gamma-Cu9Al4: theory against experiment

### Young's modulus
| source | value | notes |
|---|---|---|
| experiment | 150 GPa | - |
| experiment | 186.8 GPa | γ, nanoindentation |
| experiment | 155 GPa | - |
| r2SCAN | 201 GPa | calculated |

### Density
| source | value | notes |
|---|---|---|
| experiment | 6.85 g/cm³ | γ |
| experiment | 6.65 g/cm³ | γ |
| r2SCAN | 7.04 g/cm³ | calculated |

### Formation energy
| source | value | notes |
|---|---|---|
| experiment | -294 kJ/mol, or -0.234 eV/atom | formation enthalpy, 298 K |
| r2SCAN | -0.23 eV/atom | calculated |

### Lattice constant a
| source | value | notes |
|---|---|---|
| experiment | 8.702 Å | cubic, X-ray diffraction |
| experiment | 8.685 Å | Cu5Zn8 type |
| experiment | 8.69 Å | γ2 (D8_3), phase in aluminium bronze |
| experiment | 8.71 Å | γ1, cubic |
| r2SCAN | 8.624 Å | calculated |